First-principles data

- CoNi3Pd4 (space group R-3m), neutral antisite nickel on the cobalt sublattice, 32-atom host supercell: PBEsol mean outward shift of the defect site's first shell of neighbours 0.008 Å, largest shift of a host atom 0.016 Å
- AuInSn (space group C2/m), (0 0 1)-oriented surface, 17.4 Å slab: PBE work function 4.0 eV
- molybdenum sulfide selenide (space group C2/m), 2D sheet, 1L nanosheet: LDA (remark: doubtful: it includes the strain energy of another functional's geometry) formation energy -0.9 eV/atom
- WGeSi (space group I4mm), (1 1 0)-oriented surface, 4.6 Å slab: vdW-DF (remark: doubtful: it includes the strain energy of another functional's geometry) surface energy 1.6 J/m2
- ordered Sn0.5Si0.5C (space group P3m1), neutral antisite tin on the silicon sublattice (site 3 of 3), 36-atom cell, chemical potentials of the pure elements: BLYP (remark: doubtful: it includes the strain energy of another functional's geometry) formation energy 2.1 eV
- karrooite (magnesium dititanate) (space group Cmcm), (0 0 1)-oriented surface, 5.1 Å slab: r2SCAN+rVV10 calculated band gap 3.2 eV; vs experimental value: bulk MgTi2O5 (pseudobrookite, Cmcm): band gap = 3.4 eV
- ZrMoN2 (space group P3m1), Ti substituting for Zr, 1 in 9: PBEsol substitution energy -0.2 eV
- B-Ta2O5 (space group C2/c), (001) surface, 8.0 Å film: HSE06@PBE calculated smallest direct gap 4.884 eV; vs experimental value: bulk Ta2O5 (Amm2): band gap = 4.0 eV (powder, diffuse reflectance)
- FeYAsS (space group P4/nmm), (1 0 0)-oriented surface, 8.9 Å slab: PBEsol net magnetic moment 0.5 μB/atom
- CaCdCl4 (space group C2/m), 2D sheet, 2-layer-thick film: PBE+D3 electron affinity 3.9 eV
- LiFeP (space group P4/nmm), (1 0 0)-oriented surface, 5.5 Å slab: r2SCAN (remark: doubtful) work function 4.4 eV
- indium nitride (space group F-43m), (1 1 0)-oriented surface, 10.6 Å slab: PBEsol electron affinity 4.8 eV; vs experimental value: InN (P63mc): electron affinity = 5.8 eV (approximate)
- ordered Ba3Hf0.5Ti0.5O5 (space group I-42m): PBE+U volume 19 Å³/atom
- Al4Zr3C6 (space group R-3m): PBE density of states within about 0.4 eV of the Fermi level 0.155 states/eV per atom
- Cs2PtCl3F3 (space group Fmm2), neutral antisite chlorine on the platinum sublattice, 36-atom host supercell: PBEsol (remark: doubtful: the cell's symmetry or starting geometry may have kept it from a lower structure) largest spin moment on one atom 0.315 μB
- ordered PbTe0.5Se0.5 (space group Pmc2_1), (1 1 0)-oriented surface, 12.9 Å slab: PBEsol electron affinity 3.9 eV